GGA-PBEsol run on Ge2 Ir2 Tl1 (space group P-3m1, no. 164) finished: formation enthalpy = 0.08 eV/atom
PET-OMat-S (machine-learned potential) run on Au2 Bi1 Cu2 Sb1 (space group I4mm, no. 107) (remark: without LO-TO splitting) finished: highest Γ-point phonon frequency = 164 1/cm
r²SCAN run on Al1 O3 Sc1 (space group R-3c, no. 167), pressure: 20 GPa finished: harmonic mean of the directional hole effective masses = 0.929 m_0
GFN1-xTB (tight binding) run on Ga1 In1 N2 (space group P3m1, no. 156), +1.5% axial strain in the [1-100] direction finished: volume per atom = 15.1 A^3/atom
GGA-PBEsol run on Se2 Ti1, nanosheet, strained -3% along both in-plane axes finished: N(E) within ~0.2 eV of EF = 0.354 states/eV per atom, E_strain = 17.43 meV per atom, average in-plane stress σ2D (+ tensile, − compressive) = -2.811 N/m
PET-OMat-S (machine-learned potential) run on Ge1 Si1 Sn2 Te8 (space group Pmmm, no. 47) finished: volume per atom = 33.6 A^3/atom
AM05 run on Hf1 Mo1 O8 Ti1 W1 (space group Pm, no. 6) finished: net magnetization = 0.12 μB/atom
GGA-PBEsol run on Ga3AlO6 (space group Cm), +1% uniaxial strain along [010] finished: longest Al bond length in the first coordination shell = 1.810 Å, avg. transverse strain εT = -0.279 %
GGA-PBEsol run on Hf1 O6 Sr2 Zr1 (space group Pmm2, no. 25) finished: electron effective mass = 0.57 m_0
GGA-PBEsol run on Ca2 Cd6 Ge1 Si1 (space group P4mm, no. 99), -0.8% axial strain in the [001] direction (remark: doubtful) finished: N(E) within ~0.2 eV of EF = 0.342 states/eV per atom, E_strain = 0.237 meV per atom
HSE06@PBE run on Cd4 Mg1 S6 Zn1 (space group P3m1, no. 156) finished: calculated Eg = 2.33 eV
GGA-PBE run on orthorhombic ZnGeN2, (001)-plane biaxial strain: -1% finished: unit-cell parameter a = 5.455 Å, lattice parameter b = 6.431 Å, lattice parameter c = 5.273 Å, crystallographic density Dx = 5.961 g/cm3, mean NN distance = 1.909 Å, shortest bond length from Zn to its first coordination sphere = 2.034 Å [experiment: ZnGeN2 (Pna21): a = 5.454, b = 6.441, c = 5.194 Å (diffraction, on the paper's own axes)]
HSE06@PBE run on Br4 K1 Li1 Pd1 (space group Pmmm, no. 47) finished: calculated Eg = 2.24 eV
r²SCAN run on Al3 Cu1 (space group C2/m, no. 12), +2.4% axial strain in the [100] direction finished: N(E) within ~0.2 eV of EF = 0.338 states/eV per atom
GFN1-xTB (tight binding) run on 3R-NbS2 finished: volume per atom = 15.9 A^3/atom
GGA-PBEsol run on B1 K1 Li2 N2 (space group I4/mmm, no. 139) finished: harmonic mean of the directional hole effective masses = 1.210 m_0